First-principles data

Calculations on chalcopyrite MgSnAs2 (I-42d) with r2SCAN+rVV10 yield a calculated least direct gap of 1.00 eV.
Calculations on K3Ta3O6(BO3)2 (P-62m) with HSE06 yield a calculated least direct gap of 4.39 eV and a calculated band gap with spin-orbit coupling of 4.21 eV. In experiments on it, the band gap is 4.0 eV (tungsten bronze) and the band gap is 4.1 eV (powder, solid-state synthesis, later study).
With HSE06, we obtain for tetragonal ordered Mg₀.₅Cd₀.₅Se (#115) a calculated least direct gap of 2.49 eV and a calculated band gap with spin-orbit coupling of 2.36 eV.
With HSE06, we obtain for tetragonal LaTlF₄ (#123) a calculated least direct gap of 5.44 eV, a density of 6.19 g/cm³ and an energy above competing phases of 11 meV/atom.
Calculations on double perovskite ScBa₂SbO₆ with r2SCAN yield a calculated least direct gap of 4.24 eV. In experiments on it, the band gap is 4.2 eV (powder, diffuse reflectance).
With r2SCAN, we obtain for monoclinic MgB₂O₄ (#15) a calculated least direct gap of 7.90 eV.
Calculations on monoclinic TaKOBr₄ (#5) with HSE06 yield a calculated least direct gap of 3.29 eV and a calculated band gap with spin-orbit coupling of 3.21 eV.
With HSE06, we obtain for rhombohedral K₂CdC₂O₆ (#166) a calculated least direct gap of 4.56 eV.